DFT results

DFT-r2SCAN run on Ag2PO4 in I4/mmm, neutral Ag vacancy, 28-atom cell finished: density of states within about 0.4 eV of the Fermi energy = 0.392 states/eV per atom
DFT-r2SCAN run on Zr3TiS8, neutral V_{S} (next to 1 Ti and 2 Zr) in a sheet, 36-atom supercell finished: z_max − z_min of the atomic positions = 3.078 Å, average outward displacement of the defect's nearest neighbors = 0.425 Å, largest atomic shift in the host crystal = 0.443 Å
vdW-DF-C09 run on MgCdHg3O5 in Cm, monoclinic finished: density of states within about 0.4 eV of the Fermi energy = 0.140 states/eV per atom
DFT-PBEsol run on φ-AgIn2, As_{In}, 1 out of 16 finished: substitution energy E_sub = 0.29 eV
MACE-MPA-0 (machine-learned potential) run on Ta5Cr in C2/m, monoclinic, (110) slab, d_slab = 9.1 Å finished: surface energy σ = 2.67 J/m2
DFT-r2SCAN run on CaBe2N2 in I4/mcm, tetragonal finished: unit-cell edge length a = 5.534 Å, lattice parameter c = 6.843 Å [expt.: a = 5.561, c = 6.88 Å (diffraction)]
r2SCAN+rVV10 run on Ca2MnO4 in Pbam, orthorhombic, (010) slab, d_slab = 13.9 Å finished: valence band maximum below the vacuum level = 4.52 eV
DFT-r2SCAN run on Sr7Pd2Ag2 in Imm2, orthorhombic, neutral V_{Sr} (next to 3 Ag and 2 Pd), 33-atom supercell (remark: doubtful: a label or description may not fit the structure that was computed) finished: density of states within about 0.4 eV of the Fermi energy = 0.549 states/eV per atom
MS-PBEl run on VMn2Co in Fm-3m, cubic, (110) slab, d_slab = 4.0 Å (remark: doubtful) finished: electron work function = 4.42 eV
B3LYP run on BaCe2ZnS5 in I4/mcm, tetragonal finished: calculated energy gap between occupied and unoccupied states = 1.990 eV, maximum local spin moment = 0.978 μ_B
PBEsol+DMFT run on WMoSTe2Se in Pm, monoclinic finished: largest local d moment surviving at long times in the paramagnet = 0.062 μ_B, max. d-shell μ_inst = 1.752 μ_B
DFT (LDA) run on Pd2Au3Sn2 in C2/m, monoclinic, (100) slab, d_slab = 9.2 Å (remark: doubtful) finished: density of states within about 0.2 eV of the Fermi energy = 0.288 states/eV per atom
mBEEF run on La2InGa4Al3 in P-4m2, Zn substituting for Ga (site 1 of 3), 1 in 12 finished: density of states within about 0.4 eV of the Fermi energy = 0.419 states/eV per atom
SevenNet-0 (machine-learned potential) run on Pt2PdAl in P4/mbm, Hg substituting for Al, 1 in 8 (remark: doubtful: it relaxed to a cell whose proportions differ from the given one's by over 8%) finished: substitution energy E_sub = 2.70 eV
DFT-HSE06 run on La2PdZn4Ga3 in P-4m2, tetragonal, neutral Ga_{La}, 30-atom supercell finished: density of states within about 0.4 eV of the Fermi energy = 0.359 states/eV per atom
DFT-r2SCAN run on TiSiO4 in P63mc, (10-10) surface, 4.8 Å film finished: calculated lowest direct band-gap energy E_dir = 1.181 eV
HSE12 run on TaCrGaC in P-6m2, hexagonal, Zr_{Ta}, 1 out of 8 finished: density of states within about 0.4 eV of the Fermi energy = 0.235 states/eV per atom, near-E_F spin polarization = 35.88 %, cell spin magnetic moment = 18.22 μ_B, maximum local spin moment = 2.538 μ_B
MACE-MPA-0 (machine-learned potential) run on Cs2MgI4 in I4/mmm, tetragonal, (100) slab, d_slab = 11.6 Å finished: surface energy σ = 0.11 J/m2
DFT-HSE06 run on Ti5Si2N3 in Immm, orthorhombic finished: density of states within about 0.4 eV of the Fermi energy = 0.458 states/eV per atom
DFT-HSE06 run on Rh2In2Sn in P4/mbm, tetragonal, (100) slab, d_slab = 10.6 Å finished: density of states within about 0.2 eV of the Fermi energy = 0.439 states/eV per atom
r2SCAN+SOC run on Rh3Al4 in R-3m, rhombohedral, neutral H_{i}, supercell of 28 atoms, under rhodium-rich conditions (remark: doubtful: it includes the strain energy of another functional's geometry) finished: E_f = 0.10 eV
r2SCAN+D4 run on Al2Cu in P21/m, (010) surface, 5.6 Å film finished: electron work function = 4.32 eV
MACE-MPA-0 (machine-learned potential) run on HfNbRh6 in P-6m2, hexagonal, Ru_{Rh} (site 2 of 2), 1 out of 18 finished: substitution energy E_sub = 0.58 eV
DFT-r2SCAN run on Y2PtSi in Amm2, orthorhombic, neutral V_{Pt}, 24-atom supercell finished: average outward displacement of the defect's nearest neighbors = 0.048 Å, largest atomic shift in the host crystal = 0.130 Å
DFT-PBEsol run on Sr3RhN3 in P63/m, (0001) surface, 13.1 Å film finished: density of states within about 0.2 eV of the Fermi energy = 0.863 states/eV per atom
DFT-r2SCAN run on Ca2Ir2GaSi in P4mm, tetragonal, Y_{Ca} (8-fold site), 1 out of 8 finished: density of states within about 0.4 eV of the Fermi energy = 0.414 states/eV per atom
EAM (force field) run on Zr2AuAl2 in P4/mbm, tetragonal finished: cell volume per atom = 20.3 Å3/atom
DFT (LDA) run on HfSn2GeO8 in Immm, orthorhombic, neutral Ge_{Sn}, 24-atom supercell, elemental reference states (remark: doubtful: it includes the strain energy of another functional's geometry) finished: E_f = 0.59 eV
DFT-HSE06 run on stannite-type Cu2HgSnTe4, Se_{Hg}, 1 out of 4 finished: substitution energy E_sub = 1.83 eV
DFT-r2SCAN run on NbGe2 in P6422, hexagonal, (0001) slab, d_slab = 9.0 Å finished: electron work function = 4.28 eV
DFT-PBEsol run on Y6As5S in C2/m, Sc substituting for Y (site 2 of 2), 1 in 18 finished: substitution energy E_sub = 0.53 eV
HSEsol run on CaPd6Bi in P4/mmm finished: density of states within about 0.4 eV of the Fermi energy = 0.280 states/eV per atom